Simulation summary

HfTe6Ti2 in P-31m, -2.4% biaxial strain parallel to (0001) / TM (remark: doubtful: the average over energy may be far from the value at the Fermi level itself, and can even change the other way) / electronic DOS in a window of about ±0.2 eV centered on the Fermi energy 0.455 states/eV per atom
LaMnNP in P4/nmm, spins alternating (110) planes / DFT (PBEsol) / density ρ 6.878 g/cm^3 / mean nearest-neighbour (NN) spacing 2.042 Å
Co3PdTe8 in C2/m / HSE06 hybrid DFT / calculated band gap Eg 0.00 eV
TiS2 in C2/m / DFT-LDA / V/N 20.6 A^3/atom [measured: TiS2 (P-3m1): volume 18.96 Å³/atom (diffraction)]